DFT results

formula, symmetry, case, theory, remark, result, lab value
Pt, "I4/mmm, No. 139", -, GFN1-xTB (tight binding), -, volume 17 Å3/atom, Pt (Fm-3m): volume 15.08 Å³/atom (diffraction)
ScGa, Cmcm, -, DFT-LDA, -, volume 19 Å3/atom, volume 19.98 Å³/atom (diffraction)
BeHg₄Se₅, "I4̄, No. 82", +1% biaxial strain in the (001) plane, HSE06 hybrid DFT, -, computed band-gap energy 0.6 eV, -
ordered Al₀.₅Ga₁.₅STe₂, "P1, No. 1", -, optB88-vdW, -, computed band-gap energy 1.5 eV, -
CdZrO₃, "Pnma, No. 62", on the lattice of CaZrO3, G0W0+BSE, -, RI at 589 nm (incl. excitons) 2.307, -
ordered Ge₀.₂Si₀.₈C, "I4̄, No. 82", -, DFT (PBEsol), -, volume 11 Å3/atom, -
TiVInC, "P6₃mc, No. 186", -, r2SCAN meta-GGA, -, E_form -0.6 eV per atom, -
Sr2PbO4-type Cd₂SnO₄, -, +1.5% uniaxial strain along [001], r2SCAN meta-GGA, without LO-TO splitting, highest-frequency Γ mode without LO–TO splitting 607 cm^-1, -
MgRuNi₂C, "P4/mmm, No. 123", -, DFT (PBEsol), -, min. optical phonon freq. at Γ (imag. as negative) 141.9 cm^-1, -
MgIn₂Se₄, "Fd3̄m, No. 227", -, DFT (PBEsol), -, computed E_g (direct) 0.845 eV, -
InAsO₂, "R3̄m, No. 166", on the lattice of InScO2, DFT-LDA, without LO-TO splitting, highest-frequency Γ mode without LO–TO splitting 564 cm^-1, -
InBSb2, P-4m2, -, PET-OMat-S (machine-learned potential), -, min. optical phonon freq. at Γ (imag. as negative) 15.74 cm^-1, -